{"compound": "rhombohedral ordered In0.5Al0.5N", "space_group": "R3m, no. 160", "method": "GGA-PBEsol", "remark": "doubtful", "mean electronic relative permittivity": 6.606, "long-wavelength refractive index (mean over directions)": 2.570}
{"compound": "zinc-blende beryllium selenide", "space_group": "F-43m, no. 216", "method": "GGA-PBEsol", "mean electronic relative permittivity": 6.122, "long-wavelength refractive index (mean over directions)": 2.474, "birefringence (extraordinary less ordinary index)": 0.000, "expt.": "electronic permittivity = 6.1"}
{"compound": "half-Heusler NbCoSn", "system": "+1.5% biaxial strain in the (001) plane", "method": "GGA-PBEsol", "remark": "doubtful", "mean electronic relative permittivity": 24.44, "long-wavelength refractive index (mean over directions)": 4.944}
{"compound": "hexagonal Li3Bi (lithium bismuthide)", "space_group": "P6_3/mmc, no. 194", "method": "GGA-PBEsol", "remark": "doubtful", "mean electronic relative permittivity": 10.02}